Calculated properties

When FeAsS (space group P21/c) (-4.5% biaxial strain in the (100) plane) is calculated with DFT-PBE (remark: doubtful), the longest distance from S to its first shell of neighbours is 2.336 Å and the strain normal to the (100) plane is 1.739 %. When CsCl-type HfCo is calculated with DFT-PBE (remark: not the ground state), the density of states within about 0.2 eV of the Fermi level is 0.875 states/eV per atom, the mean Fermi velocity is 3.723 10⁵ m/s, the spin polarisation near the Fermi level is 0.14 %, the shear modulus (Hill average) is 64.99 GPa, the Young's modulus (Hill average) is 172.1 GPa and the elastic constant C11 is 248.4 GPa. When trigonal CoNi2Si6 (space group P-3m1) (+4.5% shear deformation between [1-100] and [0001]) is calculated with SevenNet-l3i5 (machine-learned potential), the energy relative to the unstrained cell is 2.127 meV/atom and the shear stress is 1.188 GPa. When monoclinic Zr3TiSi4 (space group Pm) (uniaxial [010] strain of -1%) is calculated with optB86b-vdW, the calculated band gap is 0.00 eV. When triclinic Al3InB2N6 (space group P1) is calculated with DFT-PBE, the calculated band gap is 3.25 eV. We ran PW91 on cubic TiW (space group Pm-3m) (+0.5% (001) biaxial strain) and found that its volume is 16.1 Å³ per atom. We ran DFT-PBEsol on cubic MgAg2In (space group Fm-3m) and found that its density of states within about 0.2 eV of the Fermi level is 0.205 states/eV per atom, its mean Fermi velocity is 14.12 10⁵ m/s, its Drude plasma energy (mean over directions) is 7.624 eV and its resistivity times mean free path, ρλ (mean over directions) is 11.91 10⁻¹⁶ Ω m². When orthorhombic MnFe2CoNi8 (space group Pmm2) (uniaxial [010] strain of -2.4%) is calculated with MEAM (force field), the volume is 11.2 Å³ per atom. We ran PET-OMat-S (machine-learned potential) on tetragonal Cd2SSe (space group P-4m2) (+1.5% (001) biaxial strain) (remark: without LO-TO splitting) and found that its top optical phonon is 228 cm⁻¹. We ran DFT (LDA) on alarsite (AlAsO4) (using the AlPO4 cell parameters) (remark: doubtful) and found that its hole mass (harmonic mean over directions) is 3.862 m_e. When orthorhombic CaAg (space group Cmcm) is calculated with DFT-PBEsol, the volume is 25.8 Å³ per atom. As measured, it has a volume of 27.22 Å³/atom (diffraction). When In2O3 (space group Pbcn) (+0.5% biaxial strain in the (001) plane) is calculated with DFT-PBE, the volume is 12.9 Å³ per atom. Measurements on unstrained In2O3 (R-3c) find a volume of 12.61 Å³/atom (diffraction). When orthorhombic W3MoSe6Te2 (space group Pmm2) is calculated with PBE+D3(BJ), the energy of formation is -0.47 eV per atom. We ran DFT-r2SCAN on cubic LiNi2Sn (space group Fm-3m) (-1% (110) biaxial strain) and found that its volume is 13.0 Å³ per atom. In experiments on unstrained LiNi2Sn (Fm-3m), the volume is 13.25 Å³/atom (diffraction). We ran PET-OMAD-S (machine-learned potential) on zinc-blende SiGe (uniaxial [111] strain of +1%) and found that its volume is 21.3 Å³ per atom. When B32 LiZn is calculated with DFT-PBE (remark: without LO-TO splitting), the top optical phonon is 394 cm⁻¹.